Computed values

Within DFT-PBE, hexagonal Pd2Na (P63/mmc) is found to have an a-axis length of 5.375 Å, a lattice constant c of 17.57 Å, a D_calc of 7.127 g cm⁻³, an average distance from each atom to its closest neighbor of 2.827 Å, a smallest first-neighbour distance of palladium of 2.661 Å and a longest Pd–neighbour distance in the first coordination sphere of 2.714 Å.
Experiment gives unstrained InAs (F-43m) a volume of 27.79 Å³/atom (diffraction). wurtzite indium monoarsenide ((0001) biaxial strain, ε = -1%) was studied in DFT-PBEsol, where its atomic volume equals 27.8 Å3/atom.
Within DFT (LDA), MnBr2 (C2/m) (+0.8% biaxial strain in the (001) plane) (remark: doubtful) is found to have an effective mass of electrons of 2.01 m₀.
orthorhombic ordered Hf0.5Ti0.5Si (Pmc21) (-3% [010] uniaxial strain, lateral dimensions fixed) was studied in DFT-PBE, where its electronic density of states near the Fermi level (within about 0.2 eV) equals 0.249 states/eV per atom.
monoclinic ordered CdS0.25Se0.25Te0.5 (Pm) ((001) biaxial strain, ε = +2.4%) was studied in PET-OMAD-S (machine-learned potential), where its total energy per atom referenced to zero strain equals 6.948 meV/atom and its average in-plane stress (σxx + σyy)/2 (tensile > 0) equals 1.531 GPa.
Ca2PI (R-3m) (+2.4% uniaxial strain along [11-20]) was studied in DFT-PBE (remark: doubtful), where its effective mass of electrons equals 0.49 m₀.
fluorite zirconium oxide was studied in DFT-r2SCAN, where its harmonic average of the effective mass of holes over crystal directions equals 0.700 m₀.
Pb2SeTe (P4/mmm) (+0.75% uniaxial strain along [110]) was studied in PET-OMAD-S (machine-learned potential), where its lowest ω_opt(Γ) (< 0 if imaginary) equals -39.09 cm^-1.
orthorhombic VTiO4 (Cmmm) was studied in DFT (LDA), where its electronic density of states near the Fermi level (within about 0.2 eV) equals 0.511 states/eV per atom, its spin polarisation in the vicinity of the Fermi level equals 88.90 % and its highest spin moment of any atom equals 0.890 μ_B.
monoclinic ordered Sn0.375Si0.625 (Cm) was studied in r²SCAN+rVV10, where its computed energy band gap equals 0.00 eV.
Within PET-OMAD-S (machine-learned potential), GeSi4 (R-3m) is found to have an atomic volume of 20.5 Å3/atom.
Within DFT-PBE, Zn4S3Se (P3m1) (+2% biaxial strain in the (0001) plane, other dimensions held) is found to have a harmonic average of the effective mass of holes over crystal directions of 0.387 m₀, a total energy per atom referenced to zero strain of 7.459 meV/atom and an average in-plane stress (σxx + σyy)/2 (tensile > 0) of 2.920 GPa.
Within PET-OMat-S (machine-learned potential), trigonal ordered GaP0.5As0.5 (P3m1) (-3% biaxial strain in (10-10), no Poisson relaxation) is found to have a lowest ω_opt(Γ) (< 0 if imaginary) of 52.00 cm^-1.
orthorhombic Zr3SiO8 (Cmmm) was studied in rigid-ion Morse (force field), where its atomic volume equals 11.6 Å3/atom.
CuAu-ordered In0.5Ga0.5Sb was studied in PBE+D3(BJ), where its atomic volume equals 32.2 Å3/atom.
AgGaTe2 (I-42d) was studied in DFT-r2SCAN, where its modulus of rigidity (Hill average) equals 18.12 GPa, its Young's modulus (Voigt–Reuss–Hill average) equals 48.11 GPa, its elastic constant C11 equals 63.19 GPa, its elastic constant C12 equals 38.02 GPa and its elastic constant C13 equals 39.39 GPa.
hexagonal MnVS4 (P-6m2) was studied in PET-OMat-S (machine-learned potential) (remark: doubtful: it includes the strain energy of another functional's geometry), where its formation enthalpy equals -0.66 eV/atom.
zinc-blende GeC (F-43m) (-2% biaxial strain in the (001) plane) was studied in DFT-PBEsol, where its total (electronic + ionic) dielectric constant equals 10.8.
cubic CuZr (Pm-3m) (-1% [110] uniaxial strain) was studied in PET-OMat-S (machine-learned potential), where its total energy per atom referenced to zero strain equals 0.340 meV/atom and its uniaxial stress (tension positive) equals -0.645 GPa.
ScGa2AlN4 (Cmm2) was studied in DFT-r2SCAN (remark: doubtful: it includes the strain energy of another functional's geometry), where its configurational energy (P4mm ordering taken as zero) equals -15.79 meV/atom.
NaLiAl2O4 (Pc) (+1% biaxial strain in the (100) plane) was studied in MACE-MPA-0 (machine-learned potential), where its total energy per atom referenced to zero strain equals 0.870 meV/atom and its average in-plane stress (σxx + σyy)/2 (tensile > 0) equals 1.074 GPa.
In the lab, CaCu3Pt4O12 (Im-3) shows a volume of 10.50 Å³/atom (diffraction). Within PET-OMat-S (machine-learned potential), cubic CaCu3Pt4O12 (Im-3) is found to have an atomic volume of 11.0 Å3/atom.
Mg2Cd2Se3Te (P3m1) (+1.2% biaxial strain in the (0001) plane) was studied in DFT-PBE, where its a-axis length equals 4.458 Å, its lattice constant c equals 14.17 Å, its D_calc equals 4.344 g cm⁻³, its average distance from each atom to its closest neighbor equals 2.656 Å, its smallest first-neighbour distance of tellurium equals 2.772 Å and its longest Te–neighbour distance in the first coordination sphere equals 2.865 Å.
Within PBE+D3(BJ), 2H-tungsten(IV) selenide is found to have a lowest ω_opt(Γ) (< 0 if imaginary) of 26.39 cm^-1 and a mean clamped-ion dielectric constant of 13.06.